Calculations on orthorhombic Sr2PdSe3 in Immm with r2SCAN yield a cell volume per atom of 27.2 A^3/atom.
Calculations on Heusler HfPd2Al in Fm-3m (P = 8 GPa) with r2SCAN yield a cell volume per atom of 15.7 A^3/atom.
Calculations on 3R-CuGaO2 ((0001) biaxial strain, ε = +2.4%) with PET-OMat-S (machine-learned potential) yield a cell volume per atom of 11.8 A^3/atom. Experimentally, unstrained CuGaO2 (R-3m) has a volume of 11.32 Å³/atom (diffraction).
With EAM (force field), we obtain for tetragonal TaW2 in I4/mmm a cell volume per atom of 16.4 A^3/atom.
With MACE-MPA-0 (machine-learned potential), we obtain for orthorhombic Sr2CuO3 in Immm a cell volume per atom of 14.9 A^3/atom. When Sr2CuO3 (Immm) is measured, the volume is 14.54 Å³/atom (diffraction).
With PBEsol, we obtain for zinc-blende Si0.5Ge0.5 ((001) biaxial strain, ε = -0.5%) a cell volume per atom of 21.1 A^3/atom.
Calculations on monoclinic ordered Al0.75In0.25N in Cm with PBE yield a cell volume per atom of 11.9 A^3/atom.
With LDA+SOC, we obtain for zinc-blende BP a cell volume per atom of 11.4 A^3/atom. When BP (F-43m) is measured, the volume is 11.77 Å³/atom (diffraction).